| Formula | Symmetry | Functional | Result | observed |
|---|---|---|---|---|
| tetragonal Al1 Pd2 Pt1 | P4/mmm | rev-vdW-DF2 | elastic Debye temperature 327.8 K | - |
| rhombohedral Ag2 Ca1 Ge1 | R-3m | HSE06 | elastic Debye temperature 209.9 K | - |
| Ga4P2AsSb | Pmm2 | HISS | elastic Debye temperature 383.1 K | - |
| Y2ZnAl | P4/mmm | PBEsol | elastic Debye temperature 335.7 K | - |
| tetragonal Au1 Ba2 Cu1 O4 | P4/mmm | PBEsol | elastic Debye temperature 268.1 K | - |
| monoclinic Ba4 Cl1 F7 | Pm | PBEsol | elastic Debye temperature 171.0 K | - |
| rhombohedral Lu1 Na1 O6 P2 | R3 | PBEsol | elastic Debye temperature 258.9 K | - |
| orthorhombic As2 B4 P1 Sb1 | Pmm2 | PET-OMAD-S (machine-learned potential) | elastic Debye temperature 603.8 K | - |
| trigonal Cu1 Pt1 Sb2 | P-3m1 | PBEsol | elastic Debye temperature 222.2 K | - |
| monoclinic Se3 Y2 | C2/m | PBEsol | elastic Debye temperature 262.4 K; hole mass (harmonic mean over directions) 0.461 m_e | - |
| tetragonal ordered Hf0.5Zr0.5Cu | P4mm | PBEsol | elastic Debye temperature 312.9 K | - |
| Be3CdSe2Te2 | R3m | PBEsol | elastic Debye temperature 292.3 K | - |
| tetragonal Al1 Pt1 Ta1 | I4mm | HSE06 | elastic Debye temperature 346.2 K | - |
| orthorhombic ordered Ge0.5Si0.5O2 | C222_1 | PBEsol | elastic Debye temperature 406.6 K | - |
| orthorhombic Al3 Ru4 Sn1 | Pmmm | HSE06 | elastic Debye temperature 505.0 K | - |
| tetragonal In2 Ir1 | P4/mmm | PBEsol | elastic Debye temperature 246.5 K | - |
| tetragonal Ga1 Sc2 Zn1 | P4/mmm | SG4 | elastic Debye temperature 387.8 K | - |
| rhombohedral Cl6 In1 Sr2 Tl1 | R3 | PBEsol | elastic Debye temperature 135.8 K | - |
| CsKPdCl4 | Pmmm | PBEsol | elastic Debye temperature 156.2 K | - |
| monoclinic C1 N1 S2 Y4 | P2/m | PBEsol | elastic Debye temperature 506.7 K | - |
| TiO2(B) | C2/m | r2SCAN | elastic Debye temperature 627.6 K | TiO2 (P42/mnm): Debye temperature = 781 K (from elastic constants, from Voigt-Reuss-Hill speeds of measured elastic constants) |
| Ba2Cu3S5 | Cmmm | r2SCAN | elastic Debye temperature 209.9 K | - |
| rhombohedral B1 Cl1 La2 | R-3m | HSE06 | elastic Debye temperature 251.0 K | - |
| hexagonal As1 Ba1 Li1 | P6_3/mmc | PBEsol | elastic Debye temperature 277.5 K | - |
| Y2Ag2Ga | Cmmm | PBEsol | elastic Debye temperature 230.7 K | - |
| orthorhombic Co1 Sc1 Zn1 | Imma | HSE06 | elastic Debye temperature 378.8 K | - |
| tetragonal ordered Li2S0.5Se0.5 | P4/mmm | PBEsol | elastic Debye temperature 461.8 K | - |
| monoclinic ordered Ga0.5Al0.5BN2 | Pm | PET-OMat-S (machine-learned potential) | elastic Debye temperature 1022 K | - |
| tetragonal Ag1 Cu2 Ni1 | P4mm | PBEsol | elastic Debye temperature 314.3 K | - |
| orthorhombic As3 In6 P2 Sb1 | Pmm2 | PBEsol | elastic Debye temperature 243.9 K | - |
| rhombohedral ordered Sc0.2In0.6Ga0.2N | R3m | PBEsol | elastic Debye temperature 405.4 K | - |
| monoclinic Se1 Sr6 Te5 | C2/m | PET-OMAD-S (machine-learned potential) | elastic Debye temperature 210.5 K | - |